| formula | space group | system | expt. | theory | remark | result |
|---|---|---|---|---|---|---|
| NbPI | P3m1, No. 156 | - | - | MS2 | - | DOS within ~0.2 eV of E_F 0.944 states/eV per atom; mean Fermi speed 3.088 10⁵ m/s |
| Sb2Te3 (antimony tritelluride) | - | two-dimensional crystal, under an in-plane biaxial strain of -3% | - | PBEsol | - | ionization potential (IP) 4.57 eV |
| LiSbF4 (lithium tetrafluoroantimonate(III)) | R-3m, No. 166 | - | - | PBE | - | V/N 13.5 Å3/atom |
| rock-salt silver(I) bromide | Fm-3m, No. 225 | (111) plane strained biaxially by +1% | unstrained AgBr (Fm-3m): highest zone-centre phonon 79 cm⁻¹ (290 K, far-infrared reflection) | GFN1-xTB (tight binding) | without LO-TO splitting | ω_max(Γ) 65 cm^-1 |